First-principles data

r2SCAN meta-GGA gives FeRh$_{5}$Ir$_{2}$ (I4/mmm) a resistivity–mean free path product along the worst axis of 10.4 ×10⁻¹⁶ Ω m².
r2SCAN meta-GGA gives CrPd$_{6}$Au$_{5}$ (P2/m) an atomic volume of 15.9 Å^3/atom.
r²SCAN+rVV10 predicts that EuSnS2 (P21/c) has a Eu local moment of 6.82 μB.
r2SCAN meta-GGA predicts that Ni$_{4}$Au$_{3}$ (I4/mmm) has a Ni-projected spin moment magnitude from a calculation with spin-orbit coupling of 0.76 μB.
r2SCAN meta-GGA predicts that CsCdRhF6 (Imma) has a m*$_{DOS}$ (electrons) of 4.1 m_0, a 300 K effective density of conduction-band states N$_{C}$ of 2.1e+20 per cm³, an energy separation between the two lowest conduction bands of 1.00 eV, a hole effective mass of 4.9 m_0, a density-of-states mass m$_{d}$* for holes of 9.5 m_0 and a 300 K effective density of valence-band states N$_{V}$ of 7.3e+20 per cm³.
r2SCAN meta-GGA predicts that FrLiPbO$_{3}$ (P2$_{1}$/m) has an effective mass of holes at 4° to the c-axis of 1.9 m_0, a m*$_{h}$,b of 3.7 m_0 and a valence-band hole effective mass at an angle of 4° to the reciprocal axis a* of 25 m_0.
r2SCAN meta-GGA gives Fe$_{2}$Pd (Fd-3m) a B$_{0}$ of 173 GPa.
r2SCAN meta-GGA gives CsAg$_{2}$AlF$_{6}$ (R-3) a CBM effective mass of 0.53 m_0.
r²SCAN+rVV10 predicts that BaLaPdS$_{3}$ (Cmcm) has a nearest-neighbour Pd–S distance of 2.42 Å, a nearest-neighbour La–S distance of 2.86 Å and a nearest-neighbour Ba–S distance of 3.14 Å.
r²SCAN+rVV10 gives C$_{13}$H$_{11}$N$_{3}$O$_{2}$ (P-1) a m*$_{DOS}$ (electrons) of 3.8 m_0, a 300 K effective density of conduction-band states N$_{C}$ of 1.8e+20 per cm³, an energy separation between the two lowest conduction bands of 0.41 eV, a hole effective mass of 4.9 m_0, a density-of-states mass m$_{d}$* for holes of 5.0 m_0 and a 300 K effective density of valence-band states N$_{V}$ of 2.8e+20 per cm³.
r²SCAN+rVV10 gives Na4ZnP2 (R-3m) a m$_{h}$ (∥ ab) of 1.3 m_0 and an effective hole mass along the crystallographic c axis of 2.1 m_0.
r2SCAN meta-GGA predicts that Ca$_{2}$RhIr$_{4}$B$_{4}$ (Fmmm) has an occupation n_4d per Rh atom of 8.3, a mean energy of the filled rhodium 4d states measured from the Fermi level of -2.82 eV, an occupation n_5d per Ir atom of 8.0, a mean energy of the filled iridium 5d states measured from the Fermi level of -3.48 eV, an occupation n_2p per B atom of 2.6 and a mean energy of the filled boron 2p states measured from the Fermi level of -4.28 eV.
r2SCAN meta-GGA predicts that L12 VPd$_{3}$ has an atomic volume of 14.6 Å^3/atom. In experiments on VPd3 (I4/mmm), the volume is 14.34 Å³/atom (diffraction).
r²SCAN shifted to the HSE06 gap+SOC predicts that TeSeI₂ (No. 8) has a static index of refraction (electronic only) of 3.49, an ε$_{inf}$ of 12.2, an index of refraction at 589 nm of 4.25, a birefringence Δn at long wavelengths of 0.560, a Δn(589 nm) of 1.850 and a direct-transition absorption onset at α = 1 × 10⁴ cm⁻¹ of 0.91 eV.
r²SCAN shifted to the HSE06 gap gives K2ThO3 (C2/m) a static index of refraction (electronic only) of 1.78, an ε$_{inf}$ of 3.16, an index of refraction at 589 nm of 1.80, a birefringence Δn at long wavelengths of 0.054, a Δn(589 nm) of 0.058 and an Abbe number V$_{d}$ of 42.
r2SCAN meta-GGA gives AuRuF6 (R-3) a nearest-neighbour Ru–F distance of 1.89 Å and a nearest-neighbour Au–F distance of 2.38 Å.
r2SCAN meta-GGA predicts that Ca$_{2}$ScRh$_{4}$Sb$_{3}$ (P-4m2) has a DOS at the Fermi level of 0.54 per eV per atom.
r2SCAN meta-GGA gives BaAuSn$_{4}$ (Cmcm) a hyperbolic bandwidth of 0.00 eV and an average imaginary part of the interband relative permittivity (800–2500 nm) of 41.
r²SCAN+rVV10 shifted to the HSE06 gap predicts that SnF$_{2}$ (stannous fluoride) (C2/m) has a direct-transition absorption onset at α = 1 × 10⁴ cm⁻¹ of 4.38 eV, a calculated offset of the absorption onset above the band gap of 0.21 eV, a direct-transition absorption onset at α = 10 × 10⁴ cm⁻¹ of 4.52 eV, an α at 589 nm (direct transitions only) of 0.00 per μm and a photovoltaic efficiency limit of a 0.5 μm film from direct optical transitions of 0.0 %.
r2SCAN meta-GGA predicts that CrPaSe$_{4}$ (C2/c) has an average volume of chromium atoms by Bader partitioning of 11.1 Å^3, an average volume of protactinium atoms by Bader partitioning of 19.8 Å^3 and an average volume of selenium atoms by Bader partitioning of 27.4 Å^3.
r2SCAN meta-GGA predicts that Cu5Si2 (Cmcm) has a ΔH$_{f}$ of 0.04 eV atom⁻¹.
r2SCAN meta-GGA gives SrHfGeO$_{5}$ (C2/c) an effective hole mass along the crystallographic c axis of 0.37 m_0, a m*$_{h}$,b of 26 m_0 and a m$_{h}$* normal to the bc plane of 50 m_0.
r2SCAN meta-GGA gives TaNbMnRu (P4mm) an EFG tensor eigenvalue V$_{zz}$ for Ru of 0.58 ×10²¹ V/m², a Ru quadrupolar asymmetry parameter η$_{Q}$ of 0.00, a size of the Ru NMR quadrupolar coupling C$_{Q}$ of 6.47 MHz and a Ru NQR frequency ν$_{NQR}$ (highest line) of 1.94 MHz.
r2SCAN meta-GGA predicts that TaFeCoSn (F-43m) has a saturation magnetic polarisation J$_{s}$ of 0.41 T and a spin polarisation at the Fermi level of 78 %.
r²SCAN+SOC predicts that C$_{3}$H$_{5}$NS$_{2}$ (P-1) has a VB spin splitting of 0.00 meV, a valence-band spin-splitting strength α$_{v}$ of 0.00 eV Å, a spin splitting of the conduction band of 0.00 meV and a SOC-induced spin-splitting parameter α (conduction band) of 0.00 eV Å.
r2SCAN meta-GGA gives TaWB$_{3}$ (Cmcm) a resistivity–mean free path product along the worst axis of 20.3 ×10⁻¹⁶ Ω m².
r²SCAN+U predicts that MgCoSi$_{2}$O$_{6}$ (C2/c) has an E_above_hull of 25 meV per atom and a density ρ of 3.58 g/cm3.
r2SCAN meta-GGA predicts that V$_{3}$Ni$_{2}$Ir$_{3}$ (Immm) has an EFG tensor eigenvalue V$_{zz}$ for Ni of -1.29 ×10²¹ V/m², a Ni quadrupolar asymmetry parameter η$_{Q}$ of 0.73, a size of the Ni NMR quadrupolar coupling C$_{Q}$ of 5.05 MHz and a Ni NQR frequency ν$_{NQR}$ (highest line) of 2.74 MHz.
r2SCAN meta-GGA gives MgHf$_{2}$Ir$_{3}$ (P4/mmm) a B$_{0}$ of 176 GPa.
r2SCAN meta-GGA predicts that Nb$_{2}$Cr$_{4}$Ge$_{3}$C$_{3}$ (C2/c) has an atomic volume of 12.4 Å^3/atom.
r2SCAN meta-GGA gives BaSn5 (P6/mmm) an atomic volume of 30.4 Å^3/atom.
r2SCAN meta-GGA predicts that YSc4Mg5 (P4/mmm) has a logarithmic derivative of the magnetic moment with respect to volume of 0.33 and a bulk modulus of 49.7 GPa.